Computed values

Formula; Space group; Method; Result; observed
defect chalcopyrite In₂CdTe₄; I4̄; HSE06; calculated minimum direct band gap 1.67 eV; smallest direct gap = 1.25 eV
KNaO (potassium sodium oxide); P6̄2m; HSE06; calculated minimum direct band gap 3.38 eV; -
HgZn₂F₆ (mercury zinc fluoride); P3̄1m; HSE06; calculated minimum direct band gap 4.32 eV; -
RbYMo2O8; Pbcn; HSE06; calculated minimum direct band gap 5.06 eV; -
CaSrICl₃; P2₁; HSE06; "calculated minimum direct band gap 5.22 eV; calculated band gap in the presence of spin-orbit coupling 5.02 eV"; -
K3Ba3AsP2; Imm2; HSE06; calculated minimum direct band gap 1.90 eV; -
Ba₃CuZnSb₃ (barium copper zinc antimonide); P6̄; HSE06; calculated minimum direct band gap 0.71 eV; -
chalcopyrite SnZnAs₂; -; HSE06; calculated minimum direct band gap 0.69 eV; band gap = 0.73 eV
Ca₂NO₆H₃; P6̄2m; HSE06; calculated minimum direct band gap 5.27 eV; -
RaSnS₂ (radium tin sulfide); P1̄; r²SCAN+rVV10; calculated minimum direct band gap 1.67 eV; -
CsNbN₂ (cesium niobium nitride); Fd3̄m; HSE06; "calculated minimum direct band gap 2.61 eV; ρ 4.84 g/cm³; formation energy ΔE_cp relative to the most competing phases -168 meV per atom"; -
TiAs₂O₇; C2/c; HSE06; calculated minimum direct band gap 4.81 eV; -
Sn₂SeS; Pmc2₁; HSE06+D3; "calculated minimum direct band gap 1.12 eV; ρ 5.91 g/cm³; formation energy ΔE_cp relative to the most competing phases 7 meV per atom"; -
TeI₂; C2/m; HSE06; calculated minimum direct band gap 0.75 eV; -
GeO₂; I4̄2d; HSE06; calculated minimum direct band gap 6.03 eV; GeO2 (rutile, P42/mnm): band gap = 4.68 eV
2H β-GaSe; -; HSE06; calculated minimum direct band gap 1.88 eV; smallest direct gap = 1.97 eV (powder, diffuse reflectance)
alpha-PtO₂; P3̄m1; HSE06; calculated minimum direct band gap 3.61 eV; -
RbB₂F₇; C2; HSE06; calculated minimum direct band gap 10.56 eV; -
Th₂CN₄; Cmce; HSE06; calculated minimum direct band gap 3.66 eV; -
SrO (strontium oxide); Pm3̄m; HSE06; "calculated minimum direct band gap 4.39 eV; ρ 5.78 g/cm³; formation energy ΔE_cp relative to the most competing phases 409 meV per atom"; "SrO (phase not stated): smallest direct gap = 5.79 eV (2 K, at X); SrO (rock salt, Fm-3m): density = 5.009 g/cm³ (polycrystal)"
Ba2ZnGaH9; R3; PBE; calculated minimum direct band gap 2.56 eV; -
Sr3Cu2(CN2)N2; C2; r2SCAN; calculated minimum direct band gap 0.78 eV; -
Rb₆Zn₂O₅ (rubidium zinc oxide); C2/m; HSE06; calculated minimum direct band gap 2.98 eV; -
As₄Se₅I₂; R3̄m; HSE06; calculated minimum direct band gap 1.00 eV; -
In₂LiSbSe₂; I4̄m2; HSE06; "calculated minimum direct band gap 0.80 eV; calculated band gap in the presence of spin-orbit coupling 0.60 eV"; -
Cu2Ga2Se3S; C2; HSE06; calculated minimum direct band gap 1.60 eV; CuGaS0.5Se1.5 (alloy, I-42d): optical gap = 1.67 eV (absorption)
CeThPt2Sn2; P-4m2; HSE06; calculated minimum direct band gap 0.81 eV; -
Ba₂HfS₄ (barium hafnium sulfide); I4/mmm; r²SCAN+rVV10; calculated minimum direct band gap 1.27 eV; -
Zr2N2Se; P63/mmc; HSE06; calculated minimum direct band gap 2.51 eV; -
YScS₃ (yttrium scandium sulfide); Cmcm; HSE06; calculated minimum direct band gap 1.79 eV; -
InOCl; Pmmn; HSE06; calculated minimum direct band gap 4.08 eV; -
Ta₃KO₅F₆; P6̄; HSE06; "calculated minimum direct band gap 5.61 eV; calculated band gap in the presence of spin-orbit coupling 5.39 eV"; -